Compound; Symmetry; Case; observed; Functional; Remark; Volume per atom [A^3/atom]
Al2PAs; P3m1; -; -; GFN1-xTB (tight binding); -; 21.4
Al2BP3; P3m1; -; -; DFT-LDA; -; 17.1
rock-salt NaF; -; -2% biaxial strain in the (111) plane; unstrained NaF (Fm-3m): volume 12.44 Å³/atom (303 K, diffraction); DFT (PBE); -; 12.6
LaScO3; P3m1; -; LaScO3 (Pnma): volume 13.31 Å³/atom (diffraction); MACE-MPA-0 (machine-learned potential); -; 14.3
PbZn5SeTe5; P3m1; -; -; MACE-MPA-0 (machine-learned potential); -; 31.3
BaSrScNbO6; P4/nmm; -2.4% uniaxial strain along [110]; -; PET-OMAD-S (machine-learned potential); -; 13.3
LiTaO3 (lithium tantalum oxide); R3; R3 order with 61% unlike pairs; LiTaO3 (R3c): volume 10.57 Å³/atom (293 K, diffraction); MACE-MPA-0 (machine-learned potential); -; 12.1
ZrAs (zirconium arsenide); P63/mmc; started as wurtzite; -; PET-OMat-S (machine-learned potential); -; 25.0
In2SbBr; P-6m2; at 4 GPa; -; PBE+D3(BJ); -; 24.9
HfZrTi2O8 (hafnium zirconium titanium oxide); P422; -3% uniaxial strain along [110]; -; DFT (r2SCAN); -; 10.4
CdZn4S4Se; R3m; -; -; MACE-MPA-0 (machine-learned potential); -; 22.1
Mo2S3Se; Imm2; +3% biaxial strain in the (001) plane; -; GFN1-xTB (tight binding); doubtful: it relaxed to a cell whose proportions differ from the given one's by over 8%; 19.4
intermetallic AgInSn2; P-6m2; -; -; DFT-LDA; -; 24.8
Ca4Ni19In5; Pm; -; -; DFT (PBE); -; 14.9
GeSiPAs; R3m; -; -; rev-vdW-DF2; -; 21.1
In4S3Se3; R32; -3.6% biaxial strain in the (10-10) plane; -; PET-MAD-S 1.6 (machine-learned potential); -; 23.2